DFT results

crystal, symmetry, system, functional, calculated smallest direct gap [eV], observed
4H-SiC, P63mc, "(10-10) facet, 5.3-Å-thick slab passivated with hydrogen", HSE06 hybrid DFT, 4.230, "bulk SiC (cubic, F-43m): smallest direct gap 6.0 eV (300 K)"
GaVC2, P63mc, "(11-20) facet, 8.3 Å slab", HSE06 hybrid DFT, 1.230, -
SnPtS4, P2/m, "2D slab, 2 ML", HSE06@PBE, 2.206, -
SnZnSi2O6, C2/c, "(001) facet, 10.2 Å slab", r2SCAN meta-GGA, 3.198, -
BeZnO2, P3m1, "(11-20) surface, 8.9 Å film", DFT-LDA, 2.348, -
Si2GeN4, P21/m, "(010) facet, 7.5 Å slab", HSE06 hybrid DFT, 2.062, -
ordered InP0.5Sb0.5, P3m1, "(11-20) facet, 13.3 Å slab", DFT (PBE), 0.489, -
B1 CsCl, -, -, DFT (PBEsol), 4.927, CsCl (Pm-3m): band gap 8.3 eV
In2GaAs3, Imm2, "(100) facet, 4.2 Å slab", PBE+D3, 1.634, -
monoclinic AlGaO3, -, -, DFT (PBE), 3.042, "AlGaO3 (alloy, R-3c): band gap 6.45 eV (film, XPS energy-loss onset)"
SnO2, P3221, "(0001) facet, 12.8 Å slab", HSE06@PBE, 2.986, "bulk SnO2 (P42/mnm): optical gap 3.63 eV (powder, diffuse reflectance)"
InGaS2, R3m, -, HSE06@PBE, 1.831, -